Calculated properties

## cubic Si$_4$Sn$_3$Ge [P$\bar{4}$3m, #215]
PET-OMAD-S (machine-learned potential) results
longitudinal sound speed in the polycrystalline material: 4.856 km/s
transverse elastic wave velocity in the polycrystal: 2.693 km/s
elastic Debye temperature θ$_D$: 303.9 K

## rock-salt YSb [Fm-3m]
r²SCAN results
K$_0$: 64 GPa
measured: bulk modulus 58 GPa (synchrotron powder X-ray diffraction under pressure)